Computed values

Crystal, Symmetry, Case, Functional, Remark, Result, measured
In4AlP4As, No. 160, -, BLYP, doubtful: it includes the strain energy of another functional's geometry, formation enthalpy -0.34 eV atom⁻¹, -
Zr2TaTe6, No. 12, shear strain of +3% between the [100] and [010] directions, OFR2, -, "near-Fermi-level density of states (DOS, window half-width ≈ 0.2 eV) 0.465 states/eV per atom", -
ThSi2-type YSi2, -, biaxially strained by +3.6% in the (001) plane, DFT (PBEsol), -, average volume per atom 19.0 Å³/atom, unstrained YSi2 (P6/mmm): volume = 17.71 Å³/atom (diffraction)
CrTa2CN2, No. 139, -, v2-sregTM, -, magnetization M 0.27 μB per atom, -
MgZrNi2Sb2, No. 160, -, SevenNet-0 (machine-learned potential), -, "elastic stiffness constant C44 34.36 GPa; Voigt-Reuss-Hill Poisson ratio ν_VRH 0.359; speed of sound (longitudinal, polycrystalline) 4.585 km s⁻¹; polycrystalline shear wave velocity 2.149 km s⁻¹; Debye temperature derived from elastic moduli 269.1 K", -
Mo2P, No. 140, cell parameters taken from Mo2B, rev-vdW-DF2, -, "near-Fermi-level density of states (DOS, window half-width ≈ 0.2 eV) 0.606 states/eV per atom", -
Bi2SO6, Cmce, -, DFT (PBEsol), doubtful, effective mass of electrons 0.89 m0, -
CaO2, Pa-3, -, HSE12s, -, theoretical lowest direct band-gap energy E_dir 6.301 eV, -
TaCo2, No. 227, -, PET-OMat-S (machine-learned potential), -, formation enthalpy -0.23 eV atom⁻¹, -
Ba2CdOsO6, No. 225, -, AM05, -, theoretical E_gap 0.00 eV, -
Ba3PbO5, No. 215, -, DFT (PBEsol), -, average volume per atom 20.8 Å³/atom, -
NbTe4, No. 124, -, TM, -, theoretical E_gap 0.00 eV, "band gap = 0 eV (metallic, no gap)"
ordered Sn1.5Ge1.5Cl8, No. 1, "under uniaxial strain of +4.5% in the [100] direction, other dimensions fixed", DFT-LDA, -, effective mass of electrons 1.32 m0, -
BeTe, No. 164, -, M06-SX, -, theoretical E_gap 2.66 eV, BeTe (F-43m): band gap = 2.8 eV
ZrTi2Si3, No. 139, -, SevenNet-l3i5 (machine-learned potential), -, arithmetic mean of the Voigt and Reuss shear moduli 44.83 GPa; Hill-averaged Young's modulus 119.2 GPa; elastic stiffness constant C11 153.2 GPa; elastic stiffness constant C12 101.3 GPa; elastic stiffness constant C13 83.79 GPa; elastic stiffness constant C33 209.3 GPa, -
HfRh2P2, No. 164, -, r2SCAN meta-GGA, -, formation enthalpy -1.06 eV atom⁻¹, -
C22H8NiO6S12, P21/c, at 1.5 GPa, rVV10, -, average volume per atom 13.1 Å³/atom, "C22H8NiO6S12 (P21/c) at ambient pressure: volume = 14.38 Å³/atom (290 K, diffraction)"
GdLiS2, No. 166, -, HSE06 hybrid DFT, -, theoretical E_gap 2.33 eV, -
SrPbHf2O6, No. 123, -, SevenNet-0 (machine-learned potential), -, bulk modulus 167 GPa, -
Ta2Nb2SiP7, P1, -, PET-OMat-S (machine-learned potential), -, lowest optical phonon frequency at Γ (imaginary shown as negative) 115.7 cm⁻¹, -
La6Cu2ZnAg3, I4mm, -, SevenNet-l3i5 (machine-learned potential), without LO-TO splitting, highest-frequency Γ mode without LO–TO splitting 98 cm⁻¹, -
SrHfPb2O6, No. 216, cell parameters taken from CaHfPb2O6, r2SCAN meta-GGA, -, photon energy at which the absorption coefficient reaches 10 μm⁻¹ 4.050 eV; reflectance (589 nm) 16.47 %; refractive index at 589 nm 2.366; extinction coefficient at 589 nm 0.000; refractive index at 193 nm 1.852; extinction coefficient at 193 nm 1.012, -
BaLaFeSnO6, No. 7, ferromagnetic configuration, HSE06 hybrid DFT, -, theoretical E_gap 3.11 eV, -
ordered Cd0.5Hg0.5S, No. 33, "(001) in-plane biaxial strain of +1.5%, no out-of-plane cell relaxation", Stillinger-Weber (force field), -, E(ε) − E(0) 5.267 meV per atom; mean in-plane stress σ∥ (positive = tensile) 2.198 GPa, -